Calculated properties

rosiaite (lead metaantimonate) was studied in HSE06, where its theoretical lowest direct bandgap equals 3.75 eV and its theoretical E$_{gap}$ with SO coupling equals 3.21 eV. When it is measured, the optical gap is 3.54 eV (taking the edge as indirect, at an unstated temperature, by diffuse reflectance, on a powder).

rhombohedral Ca$_{2}$Sn$_{3}$O$_{8}$ (R$\bar{3}$m) was studied in HSE06, where its theoretical lowest direct bandgap equals 4.32 eV.